Calculated properties

* YGdBr6, nanosheet, in-plane ε_xx = ε_yy = +0.5%: GGA-PBE largest on-site spin moment 6.767 μ_B, energy relative to the unstrained structure 0.117 meV atom⁻¹, average in-plane stress (tensile positive) 0.099 N/m
* cubic perovskite potassium nickel trifluoride, +1.5% biaxial strain parallel to (001), zero out-of-plane strain: GGA-PBEsol (remark: not the ground state) largest on-site spin moment 1.725 μ_B; vs observed: unstrained KNiF3 (cubic, Pm-3m): ordered moment 2.2 μB (for Ni, 4.2 K)
* FeHfO3 [R-3]: HSE largest on-site spin moment 3.507 μ_B
* vanadium monoxide [I4/mmm], under 8 GPa: rSCAN largest on-site spin moment 2.471 μ_B
* FeCdLi2O3 [P4_2/mnm]: r²SCAN largest on-site spin moment 3.640 μ_B
* Sn3MnRbO8 [Cm]: PBE+U largest on-site spin moment 3.900 μ_B
* manganese(III) metaphosphate [Cc]: r²SCAN largest on-site spin moment 3.770 μ_B
* LiEu4Sb2 [I-42d]: PBE+U largest on-site spin moment 6.780 μ_B
* cubic LaFeO3 [Pm-3m], at 4 GPa: GGA-PBE (remark: doubtful) largest on-site spin moment 2.412 μ_B; vs observed: LaFeO3 (orthorhombic perovskite, Pnma) at ambient pressure: ordered moment 3.9 μB (for Fe)
* TiNi4GeO8 [F-43m]: GGA-PBEsol largest on-site spin moment 1.516 μ_B
* BaCuV2F11 [I4/m]: r²SCAN largest on-site spin moment 1.270 μ_B
* TiLa3O6 [Pm]: GGA-PBE largest on-site spin moment 0.589 μ_B
* MnMg4O5 [R-3m], uniaxial strain ε = +0.8% along [0001]: PBE+U largest on-site spin moment 4.529 μ_B
* ilmenite-type MnSnO3, under 5 GPa: revPBE largest on-site spin moment 4.530 μ_B
* CoFeGe2 [P2_1], in the unit cell of FeCoSi2: LDA largest on-site spin moment 0.697 μ_B
* lead nickel vanadate [R-3]: r²SCAN largest on-site spin moment 1.630 μ_B